Simulation summary

According to HSEsol, Sb2STe2 in #160 (at 1.5 GPa) (remark: doubtful: the step to a band edge, which was taken from another method's bands, may not hold here) has a computed energy gap of 0.5 eV. According to DFT-r2SCAN, GePbCSn in P3m1 (+3% biaxial strain in the (0001) plane) has a computed energy gap of 0.0 eV. At the GLLB-SC level, a 2D sheet of SnMgS2 shows a computed energy gap of 3.0 eV. As measured, GaTe0.5Se0.5 (alloy, monoclinic, C2/m) has a band gap of 1.8 eV (nanostructure, photoluminescence). According to DFT (LDA), Ga2TeSe in R3m has a computed energy gap of 0.2 eV. According to HSE06@PBE, a 2D sheet of Zr3Hf2S10 has a computed energy gap of 2.2 eV. According to PBE0, CrAuO2 in #166 (remark: not the ground state) has a computed energy gap of 2.9 eV. At the HSE06@PBE level, a 2D sheet of germanium monotelluride shows a computed energy gap of 0.9 eV. According to HSE06@PBE, zinc indate in #62 has a computed energy gap of 2.1 eV. At the PBE0@PBE level, a 2D sheet of Ga4Te2SeS shows a computed energy gap of 2.4 eV. According to HSE06@PBE, ZnMg3O4 in #65 (+0.5% uniaxial strain along [100]) has a computed energy gap of 5.0 eV. According to revTPSS, Cu5AgPt2 in #65 has a computed energy gap of 0.0 eV. When unstrained MgO (Fm-3m) is measured, the band gap is 7.7 eV (direct, optical). According to HSE06@PBE, MgO in Fm-3m (+2% biaxial strain in the (001) plane) has a computed energy gap of 6.2 eV. At the GFN1-xTB (tight binding) level, Si5C3Ge2 in #44 (+3% uniaxial strain along [001], other dimensions held) (remark: doubtful: it relaxed to a cell whose proportions differ from the given one's by over 8%) shows a computed energy gap of 0.0 eV. At the HSE06@PBE level, Ag2Al2SeS3 in C2 (-3% biaxial strain in the (001) plane) shows a computed energy gap of 3.0 eV. According to DFT (LDA), V3TaC4 in #221 has a computed energy gap of 0.0 eV. In the lab, Zn2MgO3 (alloy, P63mc) shows a band gap of 3.99 eV (film, optical transmission). At the DFT (LDA) level, Zn2MgO3 in #36 shows a computed energy gap of 1.4 eV. As measured, SrRuO3 (Pnma) has a band gap of 0 eV (a metal, no gap). At the DFT-PBEsol level, SrRuO3 in C2/m shows a computed energy gap of 0.0 eV. When unstrained RuS2 (laurite, Pa-3) is measured, the band gap is 1.4 eV (approximate value). According to HSE06@PBE, laurite (ruthenium disulphide) (-1.5% biaxial strain in the (001) plane) has a computed energy gap of 1.7 eV. At the DFT-PBEsol level, cubic perovskite potassium niobium oxide shows a computed energy gap of 1.5 eV. At the optB88-vdW level, MoTiS2Se2 in #156 (on the lattice of WMoS2Se2) shows a computed energy gap of 0.0 eV. According to DFT-PBE, Sn5SbAs6 in #8 (+0.5% biaxial strain in the (100) plane) has a computed energy gap of 0.0 eV. According to DFT (LDA), Ga3Al3N5P in P3m1 has a computed energy gap of 0.0 eV. When Si0.5Ge0.5 (alloy, amorphous) is measured, the optical gap is 1.45 eV (film, hydrogenated a-Si,Ge:H, about 50 at.% Ge, glow discharge, Tauc plot). According to optB86b-vdW, zinc-blende SiGe in F-43m has a computed energy gap of 0.6 eV. At the HSE06@PBE level, AgBiSeTe in R3m (-2.4% biaxial strain in the (11-20) plane) shows a computed energy gap of 1.1 eV. At the DFT-PBE level, Sn2Si3C2Ge3 in #160 (+1.2% biaxial strain in the (0001) plane) shows a computed energy gap of 0.0 eV. At the HSE06@PBE level, WMo3O12 in Pm (+3% biaxial strain in the (001) plane) shows a computed energy gap of 3.4 eV. As measured, Mg (hex, P63/mmc) at ambient pressure has a band gap of 0 eV (a metal, no gap). At the SCAN level, hexagonal close-packed magnesium metal (at 4 GPa) shows a computed energy gap of 0.0 eV. At the HSE06@PBE level, Bi2Cd2S4IBr in #8 (+2.4% biaxial strain in the (001) plane) shows a computed energy gap of 2.4 eV. According to DFT-PBE, Sn3CdPb2Te6 in #123 (+1% uniaxial strain along [110]) has a computed energy gap of 0.0 eV. In experiments on NiO (R-3m), the band gap is 3.5 eV (4 K, optical reflectivity). According to DFT-PBEsol, NiO in R-3m has a computed energy gap of 0.7 eV. At the DFT-PBEsol level, NbSiC2 in #156 (-1% uniaxial strain along [11-20]) shows a computed energy gap of 0.0 eV. According to PBE+D3, Bi2Sb2Se3Te3 in R3m (-1% uniaxial strain along [1-100]) has a computed energy gap of 0.2 eV.